| formula | space group | system | functional | calculated E_gap [eV] | experimental value |
|---|---|---|---|---|---|
| Tl3SeCl | C2/m | at the lattice parameters of Tl3SCl | HISS+SOC | 0.4 | - |
| CsRb3TeHI | Imm2 | - | HSE06 | 2.8 | - |
| NiSe2 (nickel diselenide) | P-3m1 | (0001) in-plane biaxial strain of +2.4%, no out-of-plane cell relaxation | HSE06+D3(BJ) | 0.0 | - |
| Sr2CdAsSb | Cmc2_1 | - | DD-RSH-CAM | 1.0 | - |
| hexagonal barium bromide | - | ε = +3% along [1-100], all other strain components zero | GW (G₀W₀@r²SCAN) | 6.1 | - |
| Li4CuAsBrCl | Imm2 | - | rev-vdW-DF2 | 1.0 | - |
| stannite-type CuMn2InSe4 | - | - | TASK | 1.7 | - |
| Cd3Zn3SeTe5 | P3m1 | - | HSE06 | 1.2 | - |
| HfTiSi | P4/nmm | - | mBEEF | 0.0 | - |
| ZrGe (zirconium monogermanide) | Cmcm | biaxially strained by -1.5% in the (001) plane | HSE12 | 0.0 | unstrained ZrGe (Pnma): band gap 0 eV (metallic, no gap) |
| Cd2SiO4 (cadmium orthosilicate) | C2/m | - | r²SCAN | 1.5 | - |
| Sc2PbSnO6 | R-3 | - | HSE06 | 4.5 | - |
| Cd2HgMgS4 | Pmm2 | - | r²SCAN | 1.4 | - |
| Sc2C (discandium carbide) | P-3m1 | - | r²SCAN | 0.0 | - |
| KAgF2 | P6_3/mmc | biaxially strained by +1.5% in the (11-20) plane | HSE06 | 3.6 | - |
| NaClF6 | R-3 | - | PBEsol | 2.9 | - |
| HfGe | Cmcm | - | WC | 0.0 | HfGe (Pnma): band gap 0 eV (metallic, no gap) |
| In2SeS | Cm | +1% strain applied along the [010] axis | DD-r²SCANH | 1.9 | - |
| HfAgGa2 | P4/mmm | at the lattice parameters of NbAgGa2 | PBEsol | 0.0 | - |
| Ba3Zn2P4 | C2/m | - | B3LYP | 0.7 | - |
| TaMoRh6 | P-6m2 | - | PBEsol+DMFT | 0.0 | - |
| NaTlSe2S | Cm | - | PBEsol | 0.6 | - |
| TaCoRh | C2/m | - | HSE06 | 0.0 | - |
| Ni4NbWAl6 | C2/m | - | HISS | 0.0 | - |
| GeIBr2 | C2/m | at 4 gigapascals | rVV10 | 1.3 | - |
| Mg2Zn3S2Se3 | R3m | - | TASK | 3.4 | - |
| In2Ga3P3Bi2 | R3m | - | rMS-RPBEl | 0.0 | - |
| MgTiRhTl | F-43m | - | evGW0@r²SCAN | 0.8 | - |
| W2GeSi3 | C2 | - | HSE03+SOC | 0.0 | - |
| GaAl2P3 | P3m1 | at 2 gigapascals | EV93 | 2.0 | - |
| ZrTi2S3Se3 | P3m1 | - | r²SCAN+D3(BJ) | 0.2 | - |
| TiPt2S2Se4 | P3m1 | biaxially strained by -1% in the (0001) plane | HSE06+D3(BJ) | 0.0 | - |